Computed values

crystal & space group & case & method & remark & result & experimental value \\
\hline
SrPd2As3P & Imm2 & - & PBEsol & - & transverse elastic wave velocity in the polycrystal 1.736 km s⁻¹; Debye temperature from elastic constants 209.6 K & - \\
ZnTe & F-43m, no. 216 & zinc-site rhenium, 1 in every 16 substituted & r²SCAN & - & length of lattice vector a 6.110 angstrom; doped-site bond distance d_avg, averaged over the 4 nearest neighbours 2.597 angstrom; volume change per atom -0.155 % & - \\
NiAu2Zn & - & slab model of the (110) surface, around 8 angstroms thick, outermost gold swapped out for copper & HSE06 & - & computed Eg 0.00 eV & - \\
W2Ru2CoPdSi6 & Fmm2, no. 42 & - & PBEsol+DMFT & - & maximum long-time d-shell magnetic moment in the paramagnetic phase 0.056 μ_B; largest instantaneous d-electron local moment 1.435 μ_B; quasiparticle mass enhancement 1/Z 1.043 & - \\
high-pressure δ-V2O5 & - & vanadium-site iridium, 1 in every 8 substituted & GW (G0W0 from r²SCAN) & - & computed largest energy gap near the Fermi level 1.139 eV; computed energy gap between occupied and unoccupied states 1.139 eV & undoped V2O5 (layered bulk V2O5, Pmmn): optical gap = 2.35 eV (optical measurement from earlier literature) \\
Ag6AsPO8 & R3, no. 146 & - & r²SCAN & - & electron effective mass 0.53 mₑ & - \\
KNaTa2O6 & Amm2, no. 38 & - & AM05 & - & computed largest energy gap near the Fermi level 2.115 eV; computed energy gap between occupied and unoccupied states 2.115 eV & - \\
Cu4Zn2SnGeSe8 & Amm2, no. 38 & - & LAK & doubtful: it includes the strain energy of another functional's geometry & formation energy from the elements -0.48 eV atom⁻¹ & - \\
A15 Mo3Sn & - & tin-site arsenic, doped with 12.5% arsenic & r²SCAN & - & length of lattice vector a 5.075 angstrom; doped-site bond distance d_avg, averaged over the 12 nearest neighbours 2.782 angstrom; volume change per atom -1.079 % & - \\
scheelite-type SrMoO4 & I41/a & Sn substituting for Mo, 1 in 4 & HSE12 & doubtful & computed largest energy gap near the Fermi level 2.813 eV & - \\
L12 TiPd3 & Pm-3m & - & r²SCAN+rVV10 & - & electronic density of states near the Fermi level (within about 0.4 eV) 0.763 states/eV per atom & - \\
Sc8CS4 & R-3m, no. 166 & - & HSE06 & - & electronic density of states near the Fermi level (within about 0.4 eV) 0.409 states/eV per atom; Voigt–Reuss–Hill shear modulus 54.33 GPa; Young's modulus (Voigt–Reuss–Hill average) 135.3 GPa; C11 156.8 GPa; C12 56.89 GPa; C13 50.02 GPa & - \\
Ba3Sr3Ta2N6 & Pm, no. 6 & - & HSE06 & doubtful: the cell and its end members may not have kept one structure & mixing energy relative to Sr3TaN3 and Ba3TaN3 in the Cmcm structure 15.27 meV/atom & - \\
(101)-oriented FeAu4 surface & I4/mmm, no. 139 & 8.4 Å slab & r²SCAN & - & electronic density of states near the Fermi level (within about 0.2 eV) 0.453 states/eV per atom; spin polarization around the Fermi energy -32.25 %; largest local spin magnetic moment μ_spin 3.321 μ_B & - \\
(110)-oriented MnGe4Se5 surface & I4, no. 79 & 12.3 Å slab & LDA & - & ionisation energy 4.47 eV & - \\
InGaAsSb & Cm & Te substituting for Sb (next to 2 Ga and 2 In), 11.1% Te & r²SCAN & - & length of lattice vector a 16.05 angstrom; unit-cell edge length b 4.339 angstrom; length of lattice vector c 10.34 angstrom; doped-site bond distance d_avg, averaged over the 4 nearest neighbours 2.816 angstrom; volume change per atom 0.851 % & - \\